First-principles data

With DFT-LDA, we obtain for Hf2WTiO8 (Cmmm, No. 65) a ΔEf of -3.3 eV atom⁻¹.
With GGA-PBE, we obtain for magnesium fluoride (Imma, No. 74) (started as Imma) a ΔEf of -3.5 eV atom⁻¹. When MgF2 (P42/mnm) is measured, the formation enthalpy is -1113.7 kJ/mol (298 K).
With PET-OMAD-S (machine-learned potential), we obtain for HfTi3 (P-6m2) a ΔEf of 0.0 eV atom⁻¹.
Calculations on HfZrN2 (C2, No. 5) with r2SCAN meta-GGA yield a ΔEf of -2.0 eV atom⁻¹.
With PET-OMat-S (machine-learned potential), we obtain for Cd3ZnHgSeTe4 (C222, No. 21) a ΔEf of -0.4 eV atom⁻¹.
With PET-OMAD-S (machine-learned potential), we obtain for Sn2PbSi (R3m) a ΔEf of 0.2 eV atom⁻¹.
Calculations on Hg2AsF (P-6m2) with PET-MAD-S 1.6 (machine-learned potential) yield a ΔEf of -0.5 eV atom⁻¹.
With r2SCAN meta-GGA, we obtain for W2MoSi6 (Fmmm, No. 69) (remark: doubtful: it includes the strain energy of another functional's geometry) a ΔEf of -0.4 eV atom⁻¹.
Calculations on Nb4MoCN4 (R3m) with PET-OMat-S (machine-learned potential) yield a ΔEf of -0.7 eV atom⁻¹.
With GGA-PBE, we obtain for tetragonal perovskite barium titanium oxide a ΔEf of -3.1 eV atom⁻¹. Experiment gives BaTiO3 (P4mm) a formation enthalpy of -1660 kJ/mol (298 K, Barin's thermochemical tables).
With GGA-PBE, we obtain for ZrNbSi2 (Pmc21, No. 26) a ΔEf of -0.7 eV atom⁻¹.
With GGA-PBEsol, we obtain for CaMgSc4Se8 (F-43m, No. 216) a ΔEf of -1.6 eV atom⁻¹.
Calculations on chalcopyrite cadmium tin arsenide with GGA-PBEsol yield a ΔEf of -0.1 eV atom⁻¹. Experimentally, it has a formation enthalpy of -0.157 eV/atom.
With r2SCAN meta-GGA, we obtain for NaHgP (P4/nmm, No. 129) a ΔEf of -0.2 eV atom⁻¹.
Calculations on W2MoS5Se (Cm) with GGA-PBE (remark: doubtful: it includes the strain energy of another functional's geometry) yield a ΔEf of -0.8 eV atom⁻¹.
Calculations on SnPtSe4 (C2/m, No. 12) with GGA-PBE (remark: doubtful: it includes the strain energy of another functional's geometry) yield a ΔEf of -0.4 eV atom⁻¹.